Compound	Space group	System	observed	Functional	Remark	Result
B4AlSb3As2	Imm2	-	-	PBE	doubtful	electronic DOS in a window of about ±0.4 eV centered on the Fermi energy 0.072 states/eV per atom
SrSnP	P4/nmm	neutral vacant P site, 24-atom supercell	-	r2SCAN	doubtful: the average over energy may be far from the value at the Fermi level itself, and can even change the other way	electronic DOS in a window of about ±0.4 eV centered on the Fermi energy 0.217 states/eV per atom
TiW₂CN₂	P-6m2	neutral W on the Ti site, 24-atom supercell	-	r2SCAN	-	electronic DOS in a window of about ±0.4 eV centered on the Fermi energy 0.134 states/eV per atom
TaWSe₄	P-6m2	substitutional Nb on the Ta site, on 1 of 4 sublattice sites	-	optB88-vdW	-	electronic DOS in a window of about ±0.4 eV centered on the Fermi energy 0.358 states/eV per atom
SiC	P21	-	-	optB86b-vdW	-	electronic DOS in a window of about ±0.4 eV centered on the Fermi energy 0.163 states/eV per atom
B1 HfC	-	-	shear modulus 179 GPa (rock salt), Young's modulus 424.4 GPa (298 K, density 11.94 g/cm3), C11 500 GPa (B1 NaCl, 298 K), C12 114 GPa (B1 NaCl, 298 K), C44 180 GPa	PBE	-	electronic DOS in a window of about ±0.4 eV centered on the Fermi energy 0.140 states/eV per atom; G_H 194.4 GPa; E_VRH 463.7 GPa; C11 527.1 GPa; C12 113.7 GPa; C44 186.6 GPa
Ni₃In₂S₂	R-3m	-	-	PBEsol	-	electronic DOS in a window of about ±0.4 eV centered on the Fermi energy 0.477 states/eV per atom
TaWMo₂S₈	P3m1	neutral vacant S site (site 2 of 8), 36-atom supercell	-	r2SCAN+D3(BJ)	-	electronic DOS in a window of about ±0.4 eV centered on the Fermi energy 0.136 states/eV per atom
PtNiSi₂	Pmn2₁	substitutional Fe on the Ni site, on 1 of 8 sublattice sites	-	LDA	-	electronic DOS in a window of about ±0.4 eV centered on the Fermi energy 0.270 states/eV per atom
Co₂HfSi₂	I4/mmm	-	-	LDA	-	electronic DOS in a window of about ±0.4 eV centered on the Fermi energy 0.552 states/eV per atom
CaZn₃Cu₂	Cmmm	-	-	PBE	-	electronic DOS in a window of about ±0.4 eV centered on the Fermi energy 0.399 states/eV per atom
ordered W₀.₅Mo₀.₅N	Pmm2	neutral vacant Mo site, 32-atom supercell	-	PBE	-	electronic DOS in a window of about ±0.4 eV centered on the Fermi energy 0.462 states/eV per atom
TaWMo₂Se₈	P-6m2	-	-	PBE+rVV10L	-	electronic DOS in a window of about ±0.4 eV centered on the Fermi energy 0.203 states/eV per atom
ZrTi₂C	P6₃/mmc	substitutional P on the C site, with 12.5% phosphorus	-	PW91	-	electronic DOS in a window of about ±0.4 eV centered on the Fermi energy 0.893 states/eV per atom
ordered Hf₀.₅Ti₀.₅Si₂	Amm2	-	-	AM05	-	electronic DOS in a window of about ±0.4 eV centered on the Fermi energy 0.277 states/eV per atom
TaNbAsP	Imm2	substitutional Sb on the As site, on 1 of 9 sublattice sites	-	PBE	-	electronic DOS in a window of about ±0.4 eV centered on the Fermi energy 0.243 states/eV per atom
HfTaNbC₃	I4mm	-	-	MS2	-	electronic DOS in a window of about ±0.4 eV centered on the Fermi energy 0.309 states/eV per atom
SnC3Si20	P3m1	-	-	r2SCAN	-	electronic DOS in a window of about ±0.4 eV centered on the Fermi energy 0.117 states/eV per atom
BeZn	R-3m	-	-	PBE	-	electronic DOS in a window of about ±0.4 eV centered on the Fermi energy 0.183 states/eV per atom
gray As	R-3m	neutral As vacancy, 32-atom cell	-	PBEsol	-	electronic DOS in a window of about ±0.4 eV centered on the Fermi energy 0.264 states/eV per atom
HfZr₂CN₂	P3m1	substitutional S on the N site (next to 3 Hf and 3 Zr), with 25% sulfur	-	r2SCAN	-	electronic DOS in a window of about ±0.4 eV centered on the Fermi energy 0.331 states/eV per atom
Pd	Fm-3m	-	-	PBE	doubtful	electronic DOS in a window of about ±0.4 eV centered on the Fermi energy 1.673 states/eV per atom
ordered TiGe₀.₇₅Si₁.₂₅	C2	neutral Ti on the Ge site (site 3 of 3), 36-atom supercell	-	LDA	-	electronic DOS in a window of about ±0.4 eV centered on the Fermi energy 0.446 states/eV per atom
δ′-Ti2N	I41/amd	C substituting for N, 1 in 10	-	revPBE	-	electronic DOS in a window of about ±0.4 eV centered on the Fermi energy 0.472 states/eV per atom
zincblende TaC	-	-	-	AM05	-	electronic DOS in a window of about ±0.4 eV centered on the Fermi energy 0.375 states/eV per atom
In	Fm-3m	-	-	r2SCAN	-	electronic DOS in a window of about ±0.4 eV centered on the Fermi energy 0.451 states/eV per atom
In₃Te₄	Fd-3m	neutral vacant In site (4-fold site), 28-atom supercell	-	r2SCAN+D3(BJ)-ATM	doubtful	electronic DOS in a window of about ±0.4 eV centered on the Fermi energy 0.138 states/eV per atom
ordered Hf₀.₂₅Zr₀.₇₅N	Pmmm	substitutional Bi on the Zr site (site 1 of 2), with 16.7% bismuth	-	WC	-	electronic DOS in a window of about ±0.4 eV centered on the Fermi energy 0.312 states/eV per atom
NbSi₄C₅	Cm	-	-	PBEsol	-	electronic DOS in a window of about ±0.4 eV centered on the Fermi energy 0.223 states/eV per atom
TaPt₃S₂Se₆	Pm	neutral vacant Pt site (next to 2 S and 4 Se), 36-atom supercell	-	optB88-vdW	-	electronic DOS in a window of about ±0.4 eV centered on the Fermi energy 0.348 states/eV per atom
Hf3ZnCo2Ga3	P-6	-	-	LDA	-	electronic DOS in a window of about ±0.4 eV centered on the Fermi energy 0.451 states/eV per atom
Ti₂WMoSi₄	Pmm2	substitutional Zr on the Ti site (next to 6 Si, 2 Ti and 4 W), on 1 of 8 sublattice sites	-	MS2	-	electronic DOS in a window of about ±0.4 eV centered on the Fermi energy 0.414 states/eV per atom